DFT results

crystal  space group  system  theory  remark  result  experiment
AlBNP  P-6m2, No. 187  -  PET-OMAD-S+D3(BJ) (machine-learned potential)  doubtful: it relaxed to a cell whose proportions differ from the given one's by over 8%  V/N 14 A^3/atom  -
Cd3Hg2S3Se2  R3m, No. 160  -1.5% (0001) biaxial strain  DFT (r2SCAN)  without LO-TO splitting  maximum zone-center phonon frequency (no LO-TO splitting) 291 cm^-1  -
Ti4Ni3P8  P-4m2, No. 115  ε_biax = -2.4% in the (001) plane, all other strains zero  DFT (PBE)  -  calculated VBM–CBM gap 0.0 eV  -
LiInO2  P4/mmm, No. 123  at 10 GPa  vdW-DF2  -  lowest Γ-point phonon frequency excluding acoustic modes (imaginary reported as negative) -408.6 cm^-1  -
Al2PAs  R3m, No. 160  ε_biax = +2.4% in the (0001) plane, all other strains zero  GW (G₀W₀@PBE)  -  calculated smallest valence-to-conduction band gap at the same k-point 2.572 eV  -
orthorhombic FeS2  -  -  DFT (r2SCAN)  -  V/N 13 A^3/atom  volume = 13.61 Å³/atom (diffraction)
sulvanite-type Cu3TaTe4  -  -  HSEsol  -  calculated VBM–CBM gap 1.7 eV  -
Ga4Al2P3As3  Cm, No. 8  -  HSE06@PBE  -  calculated VBM–CBM gap 1.7 eV  -